First-principles data

optB86b-vdW run on xenotime terbium orthophosphate finished: heat of formation = -3.19 eV/atom [measured: formation enthalpy = -1969 kJ/mol (powder, 298.15 K, oxide-melt solution calorimetry)]
B3LYP run on Cs₂HfF₆ (cesium hexafluorohafnate) [P3̄m1, trigonal] finished: heat of formation = -3.71 eV/atom
r2SCAN0 run on L12 FePt3 [Pm-3m] finished: spin moment at the Fe site = 3.97 μB, spin moment at the Pt site = 0.59 μB [measured: ordered moment = 3.3 μB (Cu3Au type, for Fe, atomically ordered, neutron diffraction)]
G0W0@HSE06 run on defect chalcopyrite In₂HgTe₄, cell and ions relaxed in r2SCAN+rVV10 finished: theoretical minimum direct band gap = 1.57 eV [measured: band gap = 0.86 eV (defect chalcopyrite (uncertain), 298 K)]